{"compound": "orthorhombic NGO", "method": "HSE06", "remark": "4f levels left out", "calculated least direct gap [eV]": 5.68, "calculated band gap with spin-orbit coupling [eV]": 5.59, "experiment": "smallest direct gap 6.29 eV (generalized ellipsometry), band gap 3.8 eV (single crystal)"}
{"compound": "Mg3Sc4Zn", "space_group": "P4/mmm", "method": "r2SCAN", "surface energy of the lowest termination of the easiest face [J/m²]": 0.77, "work function of the lowest termination of the easiest face [eV]": 3.38}
{"compound": "(001)-oriented CaPd6Ta surface", "space_group": "P4/mmm", "method": "RPBE", "adsorption energy of H by RPBE [eV]": -0.37}
{"compound": "dicalcium germanate (Ca2GeO4)", "space_group": "Fd-3m", "method": "G0W0 from r2SCAN (with r2SCAN's spin-orbit coupling added)", "calculated least direct gap by G0W0 with spin-orbit coupling [eV]": 5.25, "calculated excess of the least direct gap over the band gap by G0W0 with spin-orbit coupling [eV]": 0.01}
{"compound": "Co3Ga2Al2", "space_group": "R-3m", "system": "(0001) surface", "method": "r2SCAN", "adsorption energy of F by r2SCAN [eV]": -0.943}
{"compound": "CuNi2Pt", "space_group": "P4/mmm", "method": "r2SCAN", "largest atomic moment [μB]": 0.76, "magnetisation [T]": 0.40, "size of the spin polarisation at Fermi level [%]": 55, "lead of parallel spins over the best other order [meV per magnetic atom]": 37}
{"compound": "Fe16Hf6Si7", "space_group": "Fm-3m", "method": "r2SCAN", "volume [Å³/atom]": 13.2}
{"compound": "CdPtSi", "space_group": "Pnma", "method": "r2SCAN", "formation energy [eV/atom]": -0.36}
{"compound": "Ag2CdGeTeSe3", "space_group": "P1", "system": "carriers: holes", "method": "HSE06", "hole mass in HSE06, in the lightest direction [mₑ]": 0.38, "hole mass in HSE06, in the heaviest direction [mₑ]": 1.06, "assured density-of-states mass of the holes in HSE06 [mₑ]": 0.52, "complexity factor of the holes in HSE06": 0.9, "assured complexity factor of the holes in HSE06": 0.9, "least vertical distance from the holes' band to the next, near its edge, in HSE06 [eV]": 0.10}
{"compound": "Y2AuZn16", "space_group": "R3m", "method": "r2SCAN", "net magnetic moment [μB/atom]": 0.00}
{"compound": "(102)-oriented O3TaZn surface", "space_group": "P-1", "method": "r2SCAN", "ionization energy [eV]": 5.89}
{"compound": "Ca5P12Ru19", "space_group": "P-62m", "method": "r2SCAN", "shear modulus [GPa]": 71, "Young's modulus [GPa]": 192}